Calculated properties

formula	symmetry	system	method	remark	result	lab value
MgCu3O4	P3m1	-	PET-OMat-S (machine-learned potential)	-	atomic volume 12 Å3/atom	-
GeSi5N8	I-4	+1% biaxial strain in the (001) plane	HSE06@PBE	-	theoretical E_g (direct) 5.309 eV	-
Pt2Al3	P-3m1	-	PBE	-	length of lattice vector a 4.241 Å; cell length c 5.228 Å; crystal density 9.604 g/cm3; nearest-neighbor distance averaged over all atoms 2.528 Å	a = 4.207, c = 5.173 Å (Ni2Al3 type, powder XRD with LaB6 standard); Pt2Al3 (phase not stated): density = 9.862 g/cm³ (phase stable below 1794 K, X-ray)
ScGaGeSiO7	P1	-	r2SCAN	-	theoretical E_g (direct) 4.660 eV	-
Co4VZrSi4	C2/m	fixed Co4HfZrSi4 cell	PBEsol	-	theoretical E_gap 0.0 eV	-
HgZn5Te6	Pm	-	PET-OMat-S (machine-learned potential)	-	lowest Γ-point phonon frequency excluding acoustic modes (imaginary reported as negative) 21.72 cm^-1	-
Sb3B5N8	Pmm2	pressure: 1 GPa	LDA	-	atomic volume 12 Å3/atom	-
PbI2	-	sheet	r2SCAN+rVV10	-	theoretical E_gap 2.9 eV	-
15R-SiC	-	-	PBE+D3	-	orientationally averaged effective hole mass (harmonic average) 0.618 m₀	SiC (alpha, wurtzite, P63mc): hole mass = 1 m_e (300 K)
WP	I41md	+1% [100] uniaxial strain	SevenNet-0 (machine-learned potential)	-	atomic volume 15 Å3/atom	unstrained WP (Pnma): volume = 14.39 Å³/atom (diffraction)
GeBiSbTe4	R-3m	-1% [1-100] uniaxial strain	LDA	-	orientationally averaged effective hole mass (harmonic average) 0.076 m₀	-
Ba2ZrTiO6	P4/mmm	-	HSEsol	-	theoretical E_gap 3.7 eV	Ba2ZrTiO6 (alloy, Pm-3m): band gap = 3.3 eV (diffuse reflectance)
Y3In5N8	Cmm2	-	PBE	doubtful: it includes the strain energy of another functional's geometry	formation energy from the elements -0.4 eV/atom	-
AuCd	P63/mmc	-	r2SCAN	-	formation energy from the elements -0.2 eV/atom	AuCd (phase not stated): formation enthalpy = -9.28 kcal/mol (298.15 K)
WSnSe4	P-6m2	+2.4% biaxial strain in (0001), no Poisson relaxation	rev-vdW-DF2	-	density of states within about 0.2 eV of the Fermi energy 0.291 states/eV per atom; average of the two in-plane principal stresses (tension taken as positive) 3.193 GPa	-
4H-Ge	-	-	CHGNet 0.3.0 (machine-learned potential)	-	G_VRH 3.53 GPa; E_VRH 10.36 GPa; C11 57.56 GPa; C12 52.18 GPa; C13 50.61 GPa; C33 58.95 GPa	Ge (Fd-3m): shear modulus = 54.5 GPa (isotropic aggregate from single-crystal elastic data), Young's modulus = 133 GPa (single crystal, 298 K, whisker, along its axis)
ZrHf3Si4	Pmm2	-	LDA	doubtful	density of states within about 0.2 eV of the Fermi energy 0.465 states/eV per atom	-
InGa4N3As2	R3m	-	PBEsol	-	theoretical E_gap 0.0 eV	-
Ni2PCl	P-4m2	-	PBE	-	length of lattice vector a 3.110 Å; cell length c 6.592 Å; crystal density 4.787 g/cm3; nearest-neighbor distance averaged over all atoms 2.216 Å	-
CaMgAsI	Pmm2	ε_biax = +1% in the (001) plane	PBEsol	without LO-TO splitting	top zone-centre optical mode 331 cm^-1	-
In2GaN3	Cm	-	HSEsol	-	theoretical E_gap 1.0 eV	-
WTi4C5	R-3m	-	SevenNet-0 (machine-learned potential)	-	atomic volume 10 Å3/atom	-
Al2Cu	P-3m1	ε_biax = +1% in the (0001) plane	EAM (force field)	without LO-TO splitting	top zone-centre optical mode 327 cm^-1	-
Fe3Co5	Pmm2	+1.5% uniaxial strain along [001], other dimensions held	PBE	-	density of states within about 0.2 eV of the Fermi energy 0.868 states/eV per atom; near-E_F spin polarization -64.56 %; maximum local spin moment 2.770 μ_B; energy relative to the unstrained structure 2.779 meV atom⁻¹; uniaxial normal stress (compression negative) 5.143 GPa	-
TaCoAl2	Fmmm	+0.8% [010] uniaxial strain	PBEsol	-	length of lattice vector a 5.344 Å; unit-cell edge length b 5.411 Å; cell length c 7.967 Å; crystal density 8.472 g/cm3; nearest-neighbor distance averaged over all atoms 2.672 Å; shortest Al–X distance (X in the first shell) 2.672 Å	-
NaMgLaMoO6	F-43m	-	PET-OMat-S+D3(BJ) (machine-learned potential)	-	lowest Γ-point phonon frequency excluding acoustic modes (imaginary reported as negative) -194.8 cm^-1	-
Al2TeSe	P3m1	-	LDA	-	atomic volume 27 Å3/atom	-
InGaN2	P-4m2	-	HSE06@PBE	-	theoretical E_g (direct) 1.138 eV	In0.5Ga0.5N (alloy, wurtzite, P63mc): band gap = 1.75 eV (film, 295 K, optical absorption)
TaNbN2	P-6m2	ε_biax = +1% in the (11-20) plane	PBE	-	length of lattice vector a 2.994 Å; cell length c 5.654 Å; crystal density 11.52 g/cm3; nearest-neighbor distance averaged over all atoms 2.221 Å; shortest N–X distance (X in the first shell) 2.218 Å; longest N–neighbour distance in the first coordination sphere 2.242 Å	-
EuPt2B	P6222	-	PBE+U	-	formation energy from the elements -0.7 eV/atom	-
Cd3InScO6	R3m	-	PBEsol	-	formation energy from the elements -1.7 eV/atom	-
CuCo2Ni3	C2/m	-	EAM (force field)	without LO-TO splitting	top zone-centre optical mode 313 cm^-1	-